Computed values

Within BLYP+D3, ordered In0.8Ga0.2P0.6Sb0.4 [R3m, rhombohedral] (biaxially strained by +1.6% in the (11-20) plane, cell otherwise fixed) is found to have a ΔE vs. the undeformed cell of 5.110 meV atom⁻¹ and an average of the two in-plane principal stresses (tension taken as positive) of 1.629 GPa.
Within SCAN, ordered Mg0.25Hg0.25Zn0.5O [P3m1, trigonal] (remark: doubtful: the gap is so narrow that the bands may be crossed or inverted) is found to have a computed smallest direct gap of 0.019 eV.
BC3Mn8 [P422, tetragonal] was studied in DFT-LDA (remark: doubtful: it includes the strain energy of another functional's geometry), where its heat of formation equals -0.1 eV atom⁻¹.
AgPO3 [C2/m] was studied in r2SCAN-L, where its hole effective mass mh* harmonically averaged over directions equals 1.183 mₑ.
tetraphosphorus triselenide [R-3m, rhombohedral] was studied in r2SCAN+rVV10, where its density of electronic states g(E) within roughly 0.2 eV on either side of the Fermi level equals 0.095 states/eV per atom.
Nb3TiCN2 [Immm] was studied in DFT (PBEsol), where its density of electronic states g(E) within roughly 0.2 eV on either side of the Fermi level equals 0.496 states/eV per atom, its polycrystalline shear modulus in the Voigt-Reuss-Hill approximation equals 148.5 GPa, its polycrystalline Young's modulus (Hill) equals 376.1 GPa, its polycrystalline Poisson's ratio ν (Hill average) equals 0.266, its polycrystalline longitudinal elastic wave velocity vl equals 7.912 km s⁻¹ and its transverse wave speed cT in a polycrystalline solid equals 4.468 km s⁻¹.
ordered Hg0.5Zn0.5S0.5Se0.5 [P3m1, trigonal] was studied in r2SCAN meta-GGA, where its a equals 4.043 Å, its lattice parameter c equals 6.834 Å, its ρ_calc equals 6.471 g/cc, its mean nearest-neighbour (NN) spacing equals 2.453 Å, its minimum first-shell coordination distance d_min of Hg equals 2.519 Å and its longest Hg–neighbour distance in the first coordination sphere equals 2.630 Å.
Within HSE06 hybrid DFT, BiBr6CsZn [P312, trigonal] (fixed CsCdBiBr6 cell) is found to have a computed smallest direct gap of 4.360 eV.
AgTiZr [I4mm, tetragonal] (+1% axial strain in the [100] direction) was studied in EAM (force field), where its lowest zone-center optical phonon frequency (negative if imaginary) equals 113.2 1/cm.
Within PET-MAD-S 1.6+D3(BJ) (machine-learned potential), stannite Cu2HgSe4Sn (shear strain of +3% between the [001] and [110] directions) is found to have a lowest zone-center optical phonon frequency (negative if imaginary) of 35.88 1/cm.
Within MACE-MPA-0 (machine-learned potential), delta-Al3Ni2 [P-3m1, trigonal] (shear strain of +2.25% between the [0001] and [11-20] directions) is found to have a lowest zone-center optical phonon frequency (negative if imaginary) of 179.8 1/cm.
Within HSE06 hybrid DFT, BGa3P4 [P-4m2, tetragonal] is found to have a lowest zone-center optical phonon frequency (negative if imaginary) of 94.14 1/cm.
Within PET-MAD-S 1.6 (machine-learned potential), Ga4N3P [Cm, monoclinic] is found to have an atomic volume of 13 Å^3/atom.
AgCd2GaSe2S2 [Fmm2] was studied in HSE06 hybrid DFT, where its computed E_gap equals 1.8 eV.
Within PET-OMat-S (machine-learned potential), NiAuIn [Imma] is found to have a lowest zone-center optical phonon frequency (negative if imaginary) of 19.26 1/cm.
Within DFT-LDA, Co3IrNb4 [I4/mmm, tetragonal] (uniaxial strain ∥ [110]: -4.5%, transverse dimensions constant) is found to have a density of electronic states g(E) within roughly 0.2 eV on either side of the Fermi level of 0.872 states/eV per atom, a ΔE vs. the undeformed cell of 27.73 meV atom⁻¹ and a tension-positive uniaxial stress of -14.85 GPa.
Within DFT (PBEsol), Nb4Si4TaTi [P4/m, tetragonal] ((001)-plane biaxial strain: -0.5%) is found to have a density of electronic states g(E) within roughly 0.2 eV on either side of the Fermi level of 0.546 states/eV per atom, a ΔE vs. the undeformed cell of 0.907 meV atom⁻¹ and an average of the two in-plane principal stresses (tension taken as positive) of -1.951 GPa.
Within PET-OMAD-S (machine-learned potential), Ba3S4Sn [Pmm2, orthorhombic] (at p = 2 GPa) is found to have an atomic volume of 28 Å^3/atom.
elemental iron [Fm-3m, cubic] (at p = 2.5 GPa) was studied in TPSS (remark: doubtful), where its computed E_gap equals 0.0 eV. As measured, Fe (Im-3m) at ambient pressure has a band gap of 0 eV (a metal, no gap).
BiNi2 [Fd-3m, cubic] was studied in DFT (PBEsol), where its elastic constant C44 equals 35.73 GPa, its largest single-site spin moment (m_max) equals 0.353 μB, its polycrystalline Poisson's ratio ν (Hill average) equals 0.410, its polycrystalline longitudinal elastic wave velocity vl equals 3.776 km s⁻¹, its transverse wave speed cT in a polycrystalline solid equals 1.475 km s⁻¹ and its Debye temperature ΘD from the average sound velocity equals 201.1 K.
AlGa3In3Sb7 [R3m, rhombohedral] was studied in r2SCAN+D3(BJ)-ATM (remark: doubtful: so small a gap may close between the k-points), where its computed E_gap equals 0.0 eV.
Cl4GaSeTa [C2, monoclinic] (-3% axial strain in the [100] direction) was studied in r2SCAN+rVV10 (remark: without LO-TO splitting), where its highest Γ-point phonon frequency equals 364 1/cm.
Within DFT (PBEsol), germanium(IV) oxide [Pna21, orthorhombic] (remark: doubtful) is found to have an isotropic average of the lattice thermal conductivity tensor at 300 K of 6.015 W/mK and a mean phonon thermal conductivity κph at 300 K, excluding phonon-isotope scattering of 6.061 W/mK. Experiment gives GeO2 (P42/mnm) a thermal conductivity of 52.9 W/(m K) (film, 1100 nm, along c, 300 K, time-domain thermoreflectance).
Within SCAN, ordered Cd0.6Zn0.4S [R3m, rhombohedral] is found to have an atomic volume of 23 Å^3/atom.
Within DFT (PBEsol), Co5Ge [Amm2] (remark: doubtful: it relaxed to a cell whose proportions differ from the given one's by over 8%) is found to have a net spin moment of 1.1 Bohr magnetons per atom.
Within DFT (PBEsol), BRh6Zr2 [Fm-3m, cubic] is found to have a heat of formation of -0.8 eV atom⁻¹.
Ag8CuNi [Cmmm] (-3% biaxial strain in the (001) plane) was studied in EAM (force field) (remark: without LO-TO splitting), where its highest Γ-point phonon frequency equals 208 1/cm.
Sc2SeSi [R-3m, rhombohedral] was studied in r2SCAN meta-GGA, where its heat of formation equals -1.3 eV atom⁻¹.
Within HSE06 hybrid DFT, TaNb2Sb3 [Imm2] is found to have a computed E_gap of 0.0 eV.
Within r2SCAN meta-GGA, Ni2VZn [P4/mmm, tetragonal] is found to have an a of 2.564 Å, a lattice parameter c of 7.044 Å, a ρ_calc of 8.380 g/cc and a mean nearest-neighbour (NN) spacing of 2.524 Å.
ordered Mg0.25Hg0.5Zn0.25Se [P-42m, tetragonal] was studied in PET-OMat-S (machine-learned potential), where its K0 equals 45 GPa.
Within HSE06 hybrid DFT, AuNa4P2Rb [R-3m, rhombohedral] is found to have an atomic volume of 26 Å^3/atom.